When Co$_3$O$_4$ (space group Cmmm, no. 65) is calculated with r2SCAN+U+rVV10, the volume is 9.7 Å³/atom. In the lab, Co3O4 (Fd-3m) shows a volume of 9.43 Å³/atom (296 K, diffraction).

When AlGe$_2$I$_7$ (space group P31m, no. 157) is calculated with r2SCAN+D4, the energy of formation is -0.44 eV/atom.

When CsPaS$_3$ (space group P6$_3$/mmc, no. 194) is calculated with HSE06, the calculated least direct gap is 2.10 eV and the calculated band gap with spin-orbit coupling is 1.99 eV.

When CaNi$_2$RhO$_6$ (space group C2, no. 5) is calculated with r2SCAN (remark: the magnetic order is undecided), the net moment is 0.00 μB/atom.